Computed values

When CoFe5Mn2 (P-6m2, hexagonal) is calculated with MACE-MPA-0 (machine-learned potential), the cell volume per atom is 10.6 A^3/atom. We ran r²SCAN on Mo2ReMnNb8 (C2/m, monoclinic) and found that its average distance from Re to its 8 nearest neighbors is 2.760 angstrom and its average distance from Mn to its 8 nearest neighbors is 2.731 angstrom. When tungsten at the zirconium position in ZrHf2C3 (P-1, triclinic) (sublattice concentration 1/4) is calculated with GGA-PBEsol, the electronic density of states near the Fermi level (within about 0.4 eV) is 0.199 states/eV per atom. When a scandium vanadate(010) slab (P2/c, monoclinic) (15.6 Å thick film) is calculated with HISS, the theoretical smallest direct gap is 4.314 eV. When bulk ScVO4 (I41/amd) is measured, the optical gap is 3.49 eV (77 K, lowest band of the luminescence excitation spectrum). We ran LDA on Co3Pd2Ni3 (P3m1) and found that its electronic density of states near the Fermi level (within about 0.4 eV) is 1.252 states/eV per atom, its spin polarization near E_F is -64.76 % and its max. atomic spin moment m_s is 1.776 μB. When AgBaSbSe3 (P21/m, monoclinic) is calculated with r²SCAN (remark: doubtful: it includes the strain energy of another functional's geometry), the ΔE_f is -0.94 eV/atom. When a (100) film of Ta2WMn (about 9 Å thick ({110} on the underlying cubic axes), with Fe for the outermost Mn) is calculated with GGA-PBEsol, the mean distance to the closest neighbouring atom is 2.616 angstrom, the vertical distance between the top and bottom atoms is 6.702 angstrom and the distance from a substituted site to the nearest host atom in the film is 2.490 angstrom. When HgCs2ClBr3 (Immm, orthorhombic) is calculated with HSE, the theoretical E_gap is 2.35 eV. We ran GGA-PBEsol on scandium at the titanium position (site 1 of 3) in NbTa4Ti3C4 (P3m1, trigonal) (Sc doping level: 16.7%) and found that its electronic density of states near the Fermi level (within about 0.4 eV) is 0.688 states/eV per atom. We ran MACE-MPA-0 (machine-learned potential) on LiMgPdSn-type SnCoFeTi and found that its B_0 is 164 GPa. When an AgHfGe2(101) slab (P4/nmm, tetragonal) (10.7 Å thick film) is calculated with r²SCAN, the electronic density of states near the Fermi level (within about 0.2 eV) is 0.557 states/eV per atom. We ran rVV10 on a sheet of Sn2ZnO3 (Pmn21) (1 layer) and found that its cleavage energy is 0.21 J/m². We ran HSEsol on MnMgP (P4/nmm, tetragonal) and found that its electronic density of states near the Fermi level (within about 0.4 eV) is 0.155 states/eV per atom, its spin polarization near E_F is -79.97 % and its max. atomic spin moment m_s is 3.903 μB. When AlRh2Sc3 (P4/mmm, tetragonal) is calculated with r²SCAN, the cell volume per atom is 17.5 A^3/atom. We ran MACE-MPA-0 (machine-learned potential) on In substituting for Al (7-fold site) in Sr3Au2Al7 (C2/m) (1 in 21) and found that its energy of substitution is 0.10 eV. We ran GGA-PBEsol on a SrBaSbI(11-20) slab (R3m, rhombohedral) (9.8 Å thick film) and found that its surface energy γ is 0.53 J/m².